Simulation summary

Task: estimate the DFT (r2SCAN) result for Pt5Cu7 (Cmmm).
Answer: mass density 14.79 g/cm^3, ⟨dNN⟩ 2.590 angstrom, cell parameter a 5.315 angstrom, b 15.99 angstrom, cell length c 3.752 angstrom and average nearest-neighbor distance around Pt (CN = 12) 2.681 angstrom

Q: What does DFT (r2SCAN) give for the (11-20) surface of CoNiCu2 (R3m) (6.2 Å film)?
A: The electronic density of states near the Fermi level (within about 0.2 eV) is 0.628 states/eV per atom, the spin polarisation of the electronic states near the Fermi level is -51.05 % and the maximum site-projected spin moment is 2.137 μB.

Task: estimate the DFT (r2SCAN) result for a neutral gallium monovacancy in ordered Ga0.5Al0.5Bi (R3m) (supercell of 28 atoms).
Answer: electronic density of states near the Fermi level (within about 0.4 eV) 0.310 states/eV per atom

Q: What does r²SCAN+rVV10 give for a neutral gallium interstitial in Zr6NiGa2 (P-62m) (27-atom host supercell, chemical potentials taken from the elemental phases) (remark: doubtful)?
A: The formation energy E_f is 0.8 eV.

Q: What does DFT (PBEsol) give for SrZnGa2Sn (Imm2)?
A: The volume is 22 Å3/atom.

Q: What does DFT (r2SCAN) give for Pb3Sn3SeTe5 (P2/m)?
A: The cell parameter a is 7.844 angstrom, the b is 4.519 angstrom and the cell length c is 11.09 angstrom.

Task: estimate the rMS-RPBEl result for In2CuMnS4 (I-42m).
Answer: electronic density of states near the Fermi level (within about 0.4 eV) 0.344 states/eV per atom, spin polarisation of the electronic states near the Fermi level -44.03 % and maximum site-projected spin moment 4.186 μB

In experiments on V3Ir (Pm-3n), the volume is 13.70 Å³/atom (diffraction).
Task: estimate the MACE-MPA-0 (machine-learned potential) result for A15 V3Ir (Pm-3n).
Answer: volume 13 Å3/atom